| Crystal | Space group | System | lab value | Method | Remark | Result |
|---|---|---|---|---|---|---|
| Ti₂ZnAl | P4/mmm | neutral Al-on-Zn antisite, calculated in a cell of 32 atoms | - | DFT-r2SCAN | - | density of states within about 0.4 eV of the Fermi energy 0.867 states/eV per atom |
| W₂Ru₃Ni | P1 | - | - | DFT-r2SCAN | - | density of states within about 0.4 eV of the Fermi energy 1.017 states/eV per atom |
| Ti₆PdBi | Pm-3 | - | - | DFT-HSE06 | - | density of states within about 0.4 eV of the Fermi energy 0.670 states/eV per atom |
| NbMnRu₂ | C2/m | - | - | DFT (LDA) | - | density of states within about 0.4 eV of the Fermi energy 0.755 states/eV per atom; near-E_F spin polarization 12.46 %; maximum local spin moment 3.034 Bohr magnetons |
| Ti₄GaC₂ | Cmcm | neutral Ti monovacancy (4-fold site), calculated in a cell of 42 atoms | - | DFT-r2SCAN | - | density of states within about 0.4 eV of the Fermi energy 0.509 states/eV per atom |
| NiCu₂ | P-3m1 | neutral Cu-on-Ni antisite, calculated in a cell of 27 atoms | - | DFT-r2SCAN | - | density of states within about 0.4 eV of the Fermi energy 0.585 states/eV per atom; near-E_F spin polarization -31.32 %; maximum local spin moment 0.398 Bohr magnetons |
| Ta3Pd2 | I4/mmm | neutral Ta vacancy (next to 2 Pd and 12 Ta), 25-atom cell | - | DFT-r2SCAN | - | density of states within about 0.4 eV of the Fermi energy 0.708 states/eV per atom |
| RuCo5Cu2 | P-6m2 | Mn substituting for Co (site 2 of 3), 5% Mn | - | DFT-r2SCAN | - | density of states within about 0.4 eV of the Fermi energy 0.786 states/eV per atom; near-E_F spin polarization -46.05 %; total spin magnetic moment of the cell 39.57 Bohr magnetons; maximum local spin moment 3.344 Bohr magnetons |
| CaMg₄Rh | Pmma | neutral Mg-on-Ca antisite, calculated in a cell of 24 atoms | - | HISS | - | density of states within about 0.4 eV of the Fermi energy 0.406 states/eV per atom |
| Hf₂Ti₂N₃ | P-1 | neutral Hf-on-Ti antisite, calculated in a cell of 35 atoms | - | DFT-PBEsol | - | density of states within about 0.4 eV of the Fermi energy 0.417 states/eV per atom |
| Sr₄TiRuO₈ | Cmmm | - | - | DFT-r2SCAN | - | density of states within about 0.4 eV of the Fermi energy 0.202 states/eV per atom; near-E_F spin polarization -99.03 %; E_mix (ref. Sr₂TiO₄ and Sr₂RuO₄, both I4/mmm) -18.86 meV atom⁻¹ |
| ZrRhGa | P-62m | - | - | MN15-L | doubtful: the cell's symmetry or starting geometry may have kept it from a lower structure | density of states within about 0.4 eV of the Fermi energy 0.574 states/eV per atom |
| rocksalt YP | - | neutral interstitial Y, calculated in a cell of 32 atoms | - | DFT-PBEsol | - | density of states within about 0.4 eV of the Fermi energy 0.218 states/eV per atom |
| Cd₃SnS₄ | P4/mmm | P dopant on a S site (next to 5 Cd and 1 Sn), 1 out of 16 | - | DFT-HSE06 | doubtful | density of states within about 0.4 eV of the Fermi energy 0.115 states/eV per atom |
| BaSrCaFeO₆ | F-43m | neutral interstitial Ba, calculated in a cell of 30 atoms | - | DFT-PBEsol | - | density of states within about 0.4 eV of the Fermi energy 0.320 states/eV per atom; near-E_F spin polarization -25.92 %; total spin magnetic moment of the cell 10 Bohr magnetons; maximum local spin moment 2.163 Bohr magnetons |
| Ta₄VGe₃ | C2/c | neutral Ge monovacancy (next to 2 Ge and 8 Ta), calculated in a cell of 32 atoms | - | r2SCAN+SOC | - | density of states within about 0.4 eV of the Fermi energy 0.503 states/eV per atom |
| monoclinic Pt₃Si | - | Ag dopant on a Pt site (site 2 of 3), 1 out of 24 | - | r2SCAN+SOC | - | density of states within about 0.4 eV of the Fermi energy 0.294 states/eV per atom |
| Ga5NAs4 | Imm2 | neutral Ga vacancy (next to 2 N), 30-atom cell | - | DFT-HSE06 | - | density of states within about 0.4 eV of the Fermi energy 0.196 states/eV per atom |
| NbRuNiAl | I-4m2 | neutral Al monovacancy, calculated in a cell of 32 atoms | - | r2SCAN+rVV10 | - | density of states within about 0.4 eV of the Fermi energy 0.586 states/eV per atom |
| ZrInSn | Cmcm | neutral In vacancy, 36-atom cell | - | DFT-HSE06 | - | density of states within about 0.4 eV of the Fermi energy 0.395 states/eV per atom |
| YGa₅Al | P4/mmm | neutral Ga-on-Y antisite, calculated in a cell of 28 atoms | - | HISS | - | density of states within about 0.4 eV of the Fermi energy 0.325 states/eV per atom |
| Ag₁₄InSn | P4/mmm | neutral Ag monovacancy (site 5 of 5), calculated in a cell of 32 atoms | - | DFT-r2SCAN | - | density of states within about 0.4 eV of the Fermi energy 0.283 states/eV per atom |
| ScRhCu₄ | F-43m | neutral Rh-on-Cu antisite, calculated in a cell of 24 atoms | - | DFT-PBEsol | - | density of states within about 0.4 eV of the Fermi energy 0.567 states/eV per atom |
| VMoO5 | P4/n | - | ordered moment = 0.41 μB (for V, 2 K, neutron powder diffraction) | OFR2 | - | density of states within about 0.4 eV of the Fermi energy 0.152 states/eV per atom; near-E_F spin polarization 29.17 %; maximum local spin moment 0.751 Bohr magnetons |
| RuRh2Pt | I-4m2 | neutral Pt-on-Rh antisite (site 1 of 2), 32-atom cell | - | DFT-r2SCAN | - | density of states within about 0.4 eV of the Fermi energy 1.181 states/eV per atom |
| hexagonal Ni₃In | - | As dopant on a Ni site, 1 out of 18 | - | DFT-r2SCAN | - | density of states within about 0.4 eV of the Fermi energy 0.895 states/eV per atom; maximum local spin moment 0.000 Bohr magnetons |
| CeRhP | I4₁md | - | - | DFT-HSE06 | - | density of states within about 0.4 eV of the Fermi energy 0.571 states/eV per atom |
| YNi₃Si₃ | I4/mmm | - | - | HSE03 | - | density of states within about 0.4 eV of the Fermi energy 0.293 states/eV per atom |
| Sc₈Rh₄Co₂NiPd | P2/m | - | - | BEEF-vdW | - | density of states within about 0.4 eV of the Fermi energy 0.605 states/eV per atom |
| W₃ReS₄Se₄ | Pmm2 | P dopant on a Se site (site 2 of 2), 1 out of 8 | - | BEEF-vdW | - | density of states within about 0.4 eV of the Fermi energy 0.340 states/eV per atom; total spin magnetic moment of the cell 0.002 Bohr magnetons; maximum local spin moment 0.001 Bohr magnetons |
| Y₄CTe₂ | P-1 | - | - | DFT-r2SCAN | - | density of states within about 0.4 eV of the Fermi energy 0.602 states/eV per atom |
| Y₂Rh₃Cu | R-3m | - | - | DFT (LDA) | - | density of states within about 0.4 eV of the Fermi energy 0.748 states/eV per atom |